Simulation summary

[PBEsol] SiBiTe3, neutral Va_Si in a sheet, 30-atom cell (remark: doubtful: the moment doesn't fit the electron count, so bands are partly filled on this k-mesh): net spin moment of the cell = 0.997 μB, largest spin moment on one atom = 0.046 μB
[HSE06] NiGaF6 (R-3, #148): net moment = 0.12 μB/atom
[rev-vdW-DF2] La3Sc2Ge3 (P6_3/mcm, #193), neutral Ge_Sc, 32-atom cell, from the pure elements (remark: doubtful: it includes the strain energy of another functional's geometry): defect formation energy = 0.46 eV
[HSE06] PbCdSnTe3 (100) surface (Imm2, #44), 8.8 Å film: computed smallest direct gap = 1.237 eV
[r2SCAN] Hf4NbC2N3 (010) surface (Cm, #8), 4.5 Å film: mean distance to the nearest neighbour = 2.186 Å, distance between the film's outermost nuclei = 2.568 Å, shortest distance between two atoms = 2.139 Å
[r2SCAN+SOC] Hf2Zr2Zn2In5 (Pm, #6): computed band gap = 0.00 eV
[r2SCAN] Ba2AgCu (P2_1/m, #11): shortest distance between two atoms = 2.750 Å
[PET-OMat-S (machine-learned potential)] antifluorite Mg2Ge (Fm-3m, #225), Mo_Mg, 1 in 32: substitution energy = 2.42 eV
[HSE06] Tl2Cu2GeTe4 (110) surface (Fmm2, #42), 16.5 Å film: computed smallest direct gap = 1.213 eV
[rVV10] CrSeI (Pmmn, #59) (remark: doubtful: the gap is so narrow that the bands may be crossed or inverted): computed band gap = 0.08 eV
[PBEsol] NaAgF6 (R-3, #148), Mg_Na, 1 in 4: substitution energy = -3.55 eV
[MACE-MPA-0 (machine-learned potential)] Sc2Mn2Ga2C (010) surface (C2/m, #12), 4.9 Å film: surface energy = 1.65 J/m2
[LDA] Ca2Zn3Ge (110) surface (Pmc2_1, #26), 3.8 Å film: work function = 3.68 eV
[r2SCAN] Sn2Si7C (R3m, #160), neutral C_Si (site 5 of 7), 40-atom cell: density of states within about 0.4 eV of the Fermi level = 0.097 states/eV per atom
[PBEsol] CaNi4O8 (R-3m, #166), Cu_Ni (site 1 of 2), 1 in 8 (remark: doubtful): density of states within about 0.4 eV of the Fermi level = 0.603 states/eV per atom, net spin moment of the cell = 0.005 μB, largest spin moment on one atom = 1.238 μB, spin polarisation near the Fermi level = 11.55 %
[PBEsol] zinc-blende CdTe (F-43m, #216), Ni_Cd, 1 in 16 (remark: doubtful: the cell isn't fully relaxed): net spin moment of the cell = 0.248 μB, largest spin moment on one atom = 0.145 μB
[PBEsol] CuPN2 (Fdd2, #43) (remark: doubtful: it relaxed to a cell whose proportions differ from the given one's by over 8%): hole mass (harmonic mean over directions) = 1.740 m_e
[r2SCAN] Hf2GeSiO8 (Cmmm, #65), neutral O_i, 24-atom cell: computed widest gap near the Fermi level = 2.934 eV, computed gap between filled and empty levels = 2.934 eV
[r2SCAN] Ge2Si (C222_1, #20), neutral Va_Ge (site 1 of 3), 24-atom cell, Ge-rich: defect formation energy = 2.89 eV
[HSE06] CaCr2B6 (Immm, #71): energy of formation = -0.20 eV/atom
[PBEsol] Ta3Ni2 (110) surface (I4/mmm, #139), 4.5 Å film: density of states within about 0.2 eV of the Fermi level = 1.220 states/eV per atom
[HSE06] KLiCrO4 (100) surface (I-4, #82), 11.0 Å film: computed smallest direct gap = 4.235 eV
[HSE06] orthorhombic BaSi2, Cs_Ba (11-fold site), 6.25% Cs: computed widest gap near the Fermi level = 1.281 eV, computed gap between filled and empty levels = 0.000 eV; vs experimental value: undoped BaSi2 (Pnma): band gap 1.24 eV (diffuse reflectance)
[r2SCAN] TiMo2 (Fd-3m, #227): density of states within about 0.4 eV of the Fermi level = 0.615 states/eV per atom